Ba₂SrZr₂SnO₉ (#164)
functional: evGW@r2SCAN
theoretical bandgap energy: 6.2 eV

PbSbSe₂I (#12), 3 GPa
functional: HSE
theoretical minimum direct energy gap: 1.528 eV

Sc₄AsTeSeS (#10)
functional: GGA-PBEsol
remark: doubtful
mean density of states in a window of roughly ±0.2 eV centred on EF: 0.478 states/eV per atom

Mo₃GaC₂ (#194)
functional: SOGGA
V/N: 12 Å3/atom

NbF5 (P4/n), at 1.5 GPa
functional: DD-r2SCANH
theoretical minimum direct energy gap: 9.947 eV

ordered TiTa₀.₅Nb₀.₅NiGa₅ (#139)
functional: SevenNet-l3i5 (machine-learned potential)
heat of formation: -0.3 eV/atom

W₂MoSiC₄ (#156), P3m1 chemical order, 10% hetero-pairs
functional: LDA
remark: doubtful: it includes the strain energy of another functional's geometry
energy relative to the P3m1 ordering with 20% unlike pairs: -36.10 meV per atom

CrAu5 (Pm)
functional: GGA-PBEsol
mean density of states in a window of roughly ±0.4 eV centred on EF: 0.409 states/eV per atom
largest local magnetic moment (spin contribution): 3.559 μB

BN (Fmm2), +3% shear strain between [100] and [010]
functional: r2SCAN+rVV10
theoretical bandgap energy: 3.8 eV
measured: unstrained BN (P63/mmc): optical gap 5.96 eV (luminescence excitation)

Hf₂VSSe₅ (#156)
functional: MS2
mean density of states in a window of roughly ±0.2 eV centred on EF: 0.259 states/eV per atom
spin polarization ratio near the Fermi energy: 64.29 %
largest local magnetic moment (spin contribution): 1.452 μB

HfRhAgSn (#216)
functional: LAK
V/N: 19 Å3/atom

RhAgP₂O₈ (#12), ε_biax = +3% in the (001) plane
functional: HSE
largest local magnetic moment (spin contribution): 0.645 μB

Be2SnGePAs3 (P1), at 0.5 GPa
functional: GLLB-SC
theoretical minimum direct energy gap: 1.462 eV

SnGe₅Se₅Te (#10), 1 GPa
functional: r²SCAN
reflectance at 589 nm: 74.23 %
refractive index at a wavelength of 589 nm: 4.439
imaginary part of the refractive index at 589 nm: 6.271
refractive index at a wavelength of 193 nm: 0.955
imaginary part of the refractive index at 193 nm: 1.341

Mo4Mn5CrCo2 (C2/m)
functional: r²SCAN
bulk elastic modulus: 298 GPa

ordered LaP₀.₈Sb₀.₂ (#12), ε_biax = +1% in the (001) plane
functional: vdW-DF-cx
remark: doubtful: the average over energy may be far from the value at the Fermi level itself, and can even change the other way
mean density of states in a window of roughly ±0.2 eV centred on EF: 0.161 states/eV per atom